{"compound": "In3Ga2AlN6", "space_group": "Cm", "system": "-0.5% [001] uniaxial strain", "method": "PBE", "longest N–neighbour distance in the first coordination sphere [angstrom]": 2.236}
{"compound": "WReSe4", "space_group": "P-6m2", "system": "at 3 GPa", "method": "r2SCAN+rVV10", "N(E) within ~0.2 eV of E_F [states/eV per atom]": 0.384, "spin polarisation near the Fermi level [%]": 36.39, "largest atomic spin magnetic moment [Bohr magnetons]": 0.650}
{"compound": "ordered GeS0.25Se0.75", "space_group": "Pm", "measured": "GeS0.25Se0.75 (alloy, Pnma): band gap = 1.27 eV (nanostructure, diffuse reflectance)", "method": "HSE06", "theoretical E_gap [eV]": 1.31}
{"compound": "ordered Sc0.5Ga0.5N", "space_group": "R-3m", "system": "in the ScInN2 lattice", "method": "PBE", "remark": "doubtful", "mean electronic dielectric constant ε_∞": 11.63, "isotropically averaged refractive index n(λ → ∞)": 3.410}
{"compound": "PdSi", "space_group": "P213", "measured": "PdSi (Pnma): volume = 14.51 Å³/atom (diffraction)", "method": "PBE", "cell volume per atom [Å³/atom]": 14.5}
{"compound": "SnGe3Se3Te", "space_group": "Pm", "system": "shear strain of +3.6% between the [100] and [010] directions", "method": "LDA", "remark": "doubtful: the gap is so narrow that the bands may be inverted", "effective mass of electrons [m₀]": 0.26}
{"compound": "Ge5SiN8", "space_group": "R-3m", "method": "PBE", "cell length a [angstrom]": 5.818, "cell parameter along the c axis [angstrom]": 14.23, "ρ_calc [g/cc]": 6.011, "mean NN distance [angstrom]": 1.925}
{"compound": "MoSiC2", "space_group": "P-4m2", "system": "+3% biaxial strain parallel to (001)", "method": "PBE", "N(E) within ~0.2 eV of E_F [states/eV per atom]": 0.664, "mean Fermi speed [10⁵ m/s]": 3.903, "average of the two in-plane principal stresses (tension taken as positive) [GPa]": 7.686}